First-principles data

formula  symmetry  system  functional  remark  result  measured
beta-ZnP₂O₆  -  uniaxially strained by +0.5% along [010]  PBEsol  -  elastic strain energy 0.008 meV/atom; σ_uniaxial (tensile > 0) 0.342 GPa  -
Mg4Se3Te  P3m1  -  PBEsol  -  orientationally averaged effective hole mass (harmonic average) 0.499 m0  -
AlFeCrSb  P2₁  uniaxially strained by -1% along [001]  PBE  doubtful: the average over energy may be far from the value at the Fermi level itself, and can even change the other way  electronic DOS in a window of about ±0.2 eV centered on the Fermi energy 0.567 states/eV per atom; spin polarization near E_F -32.22 %  -
MgSiN₂  R3m  -  r2SCAN  -  calculated smallest valence-to-conduction band gap at the same k-point 1.999 eV  MgSiN2 (Pna21): smallest direct gap 6.35 eV (film, optical transmittance)
NbTiPb₂O₆  P4/mmm  uniaxially strained by -4.5% along [110]  LDA  -  electronic DOS in a window of about ±0.2 eV centered on the Fermi energy 0.229 states/eV per atom  -
GeSi11  Cm  -2.4% biaxial strain in the (001) plane, other dimensions held  r2SCAN  -  ⟨d_NN⟩ 2.316 Å; minimum first-shell distance around Si 2.309 Å; d_max from Si to its first coordination shell 2.361 Å  -
MnAuSrAs₂  I4̄m2  -  optB88-vdW  -  net magnetic moment μ 0.80 μ_B/atom  -
Ti2CoCu  P4/mmm  -  PBE  -  formation energy from the elements -0.21 eV per atom  -
Cu₂NiCo  R3̄m  -  LAK  doubtful: it includes the strain energy of another functional's geometry  formation energy from the elements 0.11 eV per atom  -
Co4NiSi10  C2/m  -  PBE  -  formation energy from the elements -0.46 eV per atom  -
Fe2IrPd  P4/mmm  -1.6% biaxial strain in the (001) plane  PBE  doubtful: the average over energy may be far from the value at the Fermi level itself, and can even change the other way  electronic DOS in a window of about ±0.4 eV centered on the Fermi energy 0.833 states/eV per atom  -
Na2Pt  P63/mmc  -  rSCAN  -  V/N 20.9 Å3/atom  -